First-principles data

B1 LiBr, at 1.5 GPa by DFT-HSE06 → calculated band gap 6.45 eV [experiment: LiBr (rock salt, Fm-3m) at ambient pressure: band gap = 7.6 eV (mostly low-temperature values)]
orthorhombic ZrTaGe2 (Pmmm, #47) by DFT-PBE → density 9.553 g/cm³, mean distance to the nearest neighbour 2.714 Å, lattice constant a 3.801 Å, lattice constant b 3.876 Å, lattice constant c 4.926 Å, mean distance from the Ge site to its 12 nearest neighbours 2.986 Å
orthorhombic PdNi4Si10 (Immm, #71) by DFT-PBE → volume 14.0 Å³ per atom
cubic Ni (Fm-3m, #225) by DFT-PBE (remark: doubtful) → net magnetic moment 0.00 μB per atom [experiment: saturation moment per atom = 0.61 μB (fcc)]
LuVO3 (Pm-3m), on the lattice of PrVO3 by DFT-PBEsol (remark: doubtful) → net magnetic moment 0.12 μB per atom
orthorhombic W2TeO9 (Cmmm, #65) by DFT-PBEsol (remark: doubtful) → hole mass (harmonic mean over directions) 1.673 m_e
Na2ZrMoO6 (R3) by PET-OMAD-S (machine-learned potential) → lowest optical phonon at the zone centre (negative if imaginary) 89.31 cm⁻¹
TaW (Cmme), -0.5% biaxial strain in the (100) plane by DFT-r2SCAN → density of states within about 0.2 eV of the Fermi level 0.675 states/eV per atom, mean Fermi velocity 6.069 10⁵ m/s, energy relative to the unstrained cell 0.901 meV/atom, mean in-plane stress, positive in tension -1.976 GPa
monoclinic Mg5AgAuZn5 (Pm, #6), -1.5% biaxial strain in the (010) plane by PET-MAD-S 1.6 (machine-learned potential) → volume 17.7 Å³ per atom
tetragonal Sc3InAlN5 (I4mm, #107), +3% biaxial strain in the (110) plane, other dimensions held by DFT-PBE → calculated smallest direct gap 0.389 eV
cubic TiOsTe (F-43m, #216) by DFT-PBE (remark: doubtful) → hole mass (harmonic mean over directions) 0.355 m_e
cubic Ba2CaOsO6 (Fm-3m, #225) by revPBE → volume 15.4 Å³ per atom [experiment: volume = 14.60 Å³/atom (diffraction)]